Simulation summary

Calculations on ZnMnTi₂O₆ in R3 with HSE06, on the structure from r²SCAN+U yield an optical permittivity ε_opt of 5.15.
Calculations on TaO(AsO₄) in Pnma with r²SCAN yield a high-frequency dielectric constant ε∞ (r2SCAN) of 3.54.
With r²SCAN, we obtain for BeZnGe₂As₄(110) surface in I-4 a surface formation energy of 0.80 J/m^2.
Calculations on the (310) surface of Ti3Nb2Mo in C2/m with r²SCAN yield a work function φ of 4.46 eV.
With r²SCAN, we obtain for Tm6CoTe2 in P-62m a formation energy per atom of -0.71 eV atom⁻¹.
Calculations on Ho₂Hg₃Pb₃ in Pmmm with r²SCAN yield a minimum over directions of the r2SCAN phonon-limited resistivity ρ at 300 K of 28.26 μΩ cm.
With HSE, we obtain for TaIBr4 in P-1 a calculated smallest direct band-gap energy Eg,dir of 2.60 eV.
Calculations on Cd₂Zn₂Te₃Se in C2 with strained cells' levels (r²SCAN, without spin-orbit coupling) yield a valence-band deformation potential of 2.1 eV.
Calculations on Zn₄TeSe₃(110) surface in I-42m with r²SCAN yield a surface formation energy of 0.38 J/m^2.
With HSE, we obtain for LiBiSiO₄ in Pnma a calculated E_gap of 4.69 eV.
With r²SCAN+rVV10, we obtain for NaSn₄Se₈ in P-3m1 a net transport spin polarization along the majority-spin direction of 0.00 %, a √⟨v_F²⟩ of 5.15 10⁵ m/s, a lowest plasma frequency ωp along any direction of 0.59 eV, a resistivity–mean free path product of 44.0 10⁻¹⁶ Ω m², a minimum ρλ over the transport axes of 30.0 10⁻¹⁶ Ω m² and a resistivity–mean free path product along the least favorable axis of 672.6 10⁻¹⁶ Ω m².
Calculations on Bi₈Se₉ in R-3m with r²SCAN+rVV10 yield a crystallographic density Dx of 7.82 g/cc, an energy above the convex hull of competing phases of 4 meV atom⁻¹, a cohesive energy (E_coh) of 3.01 eV atom⁻¹ and a D(EF) of 0.04 per eV per atom.
Calculations on Zr₃SiO₈ in I-42m with r²SCAN yield a highest longitudinal piezoelectric stress constant of 2.62 C m⁻², a maximum longitudinal piezoelectric voltage coefficient of 208.5 mV m/N, a hydrostatic charge constant (dh) of 0.0 pC/N, a max. k_t² of 11.6 %, a maximum thickness-shear electromechanical coupling coefficient k² of 85.5 % and a largest thin-film transverse piezoelectric coefficient e31,f of 9.99 C m⁻².
With r²SCAN, we obtain for Sc₄TiN₅ in I4/m (spin-orbit: if heavy) a lowest principal resistivity ρ_min at 300 K (phonon scattering only) of 20.49 μΩ cm, a ρ_max/ρ_min over crystal directions of 1.11, an electrical resistivity due to phonon scattering at 77 K in the Ziman approximation, using r2SCAN with any correction for spin-orbit interaction of 1.23 μΩ cm, a (1/ρ)(dρ/dT) of the phonon-limited resistivity at 300 K in r2SCAN with any SOC correction of 0.485 % per K, a Drude relaxation time at 300 K (r2SCAN, with any spin-orbit correction) of 14.2 fs and an unscreened free-carrier plasma energy (r2SCAN meta-GGA, any SOC correction included) of 4.03 eV.
Calculations on Fe₂WO₆ in P4₂/mnm with r²SCAN+U yield a crystallographic density Dx of 6.73 g/cc and an energy above the convex hull of competing phases of 13 meV atom⁻¹.
Calculations on MgNi₄O₈ in R-3m with r²SCAN+U, quasi-harmonic to first order yield an orientation-averaged CLTE at 300 K calculated with r²SCAN+U of 6.8 ppm/°C, a mean αL (r²SCAN+U, 300–1000 K) of 8.6 ppm/°C, a thermodynamic Grüneisen parameter at 300 K from r2SCAN with a Hubbard U correction of 0.76 and an αK_T at 300 K from r²SCAN+U of 2.08 MPa/K.
With r²SCAN0, we obtain for xenotime YPO₄ a calculated smallest direct band-gap energy Eg,dir of 9.28 eV, a crystallographic density Dx of 4.31 g/cc and an energy above the convex hull of competing phases of -202 meV atom⁻¹. Measurements on YPO4 (I41/amd) find an optical gap of 8.55 eV (powder, 7 K, exciton peak in VUV luminescence excitation spectrum) and a density of 4.31 g/cm³.
Calculations on Cu₆SnMoS₈ in F-43m with HSE06 with spin-orbit coupling where it matters, at 300 K yield a hole density-of-states effective mass (HSE06) of 2.21 m_0.
With r²SCAN, we obtain for TaFeB in P-62m a √⟨v_F²⟩ of 2.37 10⁵ m/s, an unscreened plasma frequency along a of 1.79 eV, a ħω_p,b of 1.79 eV and a plasma energy along the c direction of 3.14 eV.
With r²SCAN's bands fitted to HSE06's (with spin-orbit coupling), we obtain for BaPo in Fm-3m an electronic band gap used (HSE06 hybrid functional, spin-orbit effects included) of 1.31 eV.
Calculations on K₂ZnSi₂O₆ in C222₁ with r²SCAN yield a static k value of 7.4.
With r²SCAN, we obtain for CoSn2 in I4/mcm an atomic volume of 18.1 A^3/atom. When it is measured, the volume is 18.42 Å³/atom (diffraction).
Calculations on Lu₂BeO₄ in Pnma (temperature: 300, mass of: Lu, mass: 88.9) with Boltzmann equation in the hybrid HSE06, with Lu's mass set to 88.9 yield an average lattice thermal conductivity at 300 K from the Boltzmann transport equation (HSE06, mass of one element changed) of 3.02 W/m·K, a largest eigenvalue of the κl tensor at 300 K (Peierls–Boltzmann equation, HSE06, mass of one species rescaled) of 3.68 W/m·K, a lowest directional κL at 300 K from the HSE06 phonon Boltzmann transport equation with one element's mass modified of 2.58 W/m·K, a κph along the most conductive direction divided by κph along the least conductive at 300 K (Peierls–Boltzmann equation, HSE06, one element's mass artificially changed) of 1.43, a directionally averaged lattice thermal conductivity of the isotopically pure crystal at 300 K from the Boltzmann transport equation using HSE06, with an altered atomic mass for one element of 3.02 W/m·K and an average fractional linewidth Γ/ω at T = 300 K from the HSE06 phonon BTE with a fictitious mass for one atomic species of 7.13 %.
With HSE, we obtain for Zn2GeO4 in Pnma a net magnetization of 0.00 μ_B/atom.
Calculations on Zr₄GeTe₃ in Pm-3m with r²SCAN yield a crystallographic density Dx of 7.09 g/cc, an energy above the convex hull of competing phases of 366 meV atom⁻¹, a cohesive energy (E_coh) of 4.83 eV atom⁻¹ and a D(EF) of 0.73 per eV per atom.
Calculations on BeZnSi₂P₄ in I-4 with r²SCAN+rVV10 with independent particles and HSE06's gap yield a spread in the absorption edge across light polarizations of 0.01 eV, a high-frequency dielectric constant ε∞ in the independent-particle approximation of 8.86, a photovoltaic efficiency limit for an absorber thickness of 500 nm of 6.8 % and an α(589 nm) of 0.08 per μm.
With the Boltzmann equation for a metal (r²SCAN, scaled by Ziman's formula, with PBEsol's spin-orbit correction), we obtain for Heusler Ni2HfAl in Fm-3m an electrical resistivity due to phonon scattering at 77 K in the Ziman approximation, using r2SCAN with any correction for spin-orbit interaction of 7.37 μΩ cm.
With r²SCAN, we obtain for PbBiO₂I in Cmcm a crystallographic density Dx of 8.35 g/cc, an energy above the convex hull of competing phases of -49 meV atom⁻¹ and a cohesive energy (E_coh) of 3.63 eV atom⁻¹.
Calculations on Sm₃Co₆Sn₅ in Immm with Meep, on r²SCAN yield a dense-line contrast of the mask of 93.0 % and a mask ΔBF between two pitches of 8.5 nm.
With r²SCAN, we obtain for Y₂SnSe in I4₁/amd a κ-weighted median phonon MFP (r2SCAN, BTE, 300 K) of 38.1 nm and a 4ph scattering rate Γ_4ph normalised by the total rate for heat-carrying modes at 300 K (BTE with r2SCAN force constants) of 15.0 %.
With GGA-PBEsol, we obtain for Ag4SiO4 in P42/n a crystallographic density Dx of 6.84 g/cc and an energy above the convex hull of competing phases of 31 meV atom⁻¹.
With HSE, we obtain for hexagonal WSi₂ a minimum direct CB1–CB2 splitting near the CBM (HSE06, up to 5 eV) of 0.68 eV.